Computed values

With DFT-PBEsol, we obtain for Sr$_2$LaNbO$_6$ [No. 87] a ΔE$_f$ of -3.05 eV per atom.
Calculations on BaSr$_2$Zr$_3$O$_9$ [No. 164] with DFT-PBEsol yield an electron band mass of 0.49 m₀.
Calculations on Heusler TiAlRu$_2$ with DFT-r2SCAN yield a c$_{44}$ of 99.14 GPa, a Poisson's ratio (Hill) of 0.307, a longitudinal wave speed c$_L$ in a polycrystal of 6.608 km s⁻¹, a v$_t$ (polycrystal) of 3.488 km s⁻¹ and a Debye temperature derived from elastic moduli of 483.0 K.
With DFT (LDA), we obtain for LaY [P-6m2] a frequency of the lowest Γ-point optical mode (negative values denote imaginary frequencies) of 50.25 1/cm.
Calculations on ordered In$_{0.5}$Ga$_{0.5}$O [No. 160] with rev-vdW-DF2 yield an atomic volume of 16.3 Å³ per atom.
With SevenNet-l3i5 (machine-learned potential), we obtain for CsPbCl$_3$ [No. 160] (+0.5% isotropic strain within the (0001) plane) an elastic strain energy of 0.145 meV per atom and a half-trace of the in-plane stress tensor (compression negative) of 0.123 GPa.
Calculations on ZrS$_3$ [No. 11] (+1% isotropic strain within the (001) plane) with DFT (LDA) yield a computed band gap of 1.09 eV. Experimentally, unstrained ZrS3 (monoclinic, P21/m) has an optical gap of 2.17 eV (single crystal, optical transmission).
With PBE+D3(BJ), we obtain for beta-InSe [P63/mmc] a ΔE$_f$ of -0.48 eV per atom. In the lab, InSe (phase not stated) shows a formation enthalpy of -28.2 kcal/mol (298 K, combustion calorimetry).
With PBE+U, we obtain for Li$_2$VNbO$_6$ [No. 146] a computed minimum direct band gap of 2.885 eV.
Calculations on Ca$_2$Ir$_2$O$_5$ [No. 55] with DFT-r2SCAN yield a density of states within about 0.4 eV of the Fermi energy of 0.523 states/eV per atom.
Calculations on W$_3$Al [No. 71] with PET-OMAD-S (machine-learned potential) yield an atomic volume of 15.4 Å³ per atom.
Calculations on Ge-I with PBEsol0 yield a computed band gap of 0.71 eV.
With DFT-PBE, we obtain for AuCu$_3$ [No. 166] (remark: doubtful: it includes the strain energy of another functional's geometry) a ΔE$_f$ of 0.08 eV per atom. Experimentally, AuCu3 (Pm-3m) has a formation enthalpy of -0.074 eV/atom (320 K).
Calculations on MoAs$_2$ [No. 12] (under +5.4% shear between [001] and [010]) with DFT-PBEsol yield a density of states within about 0.2 eV of the Fermi energy of 0.329 states/eV per atom, an elastic strain energy of 11.65 meV per atom and a stress in shear of 4.097 GPa.
Calculations on Sn$_2$GeSiO$_8$ [No. 6] (biaxially strained by +1.5% in the (001) plane, cell otherwise fixed) with MACE-MPA-0 (machine-learned potential) yield an elastic strain energy of 6.834 meV per atom and a half-trace of the in-plane stress tensor (compression negative) of 6.628 GPa.
With DFT-PBE, we obtain for AgCrS2 [R3m] (remark: without LO-TO splitting) a highest phonon wavenumber at q = 0 (without LO–TO splitting) of 371 1/cm.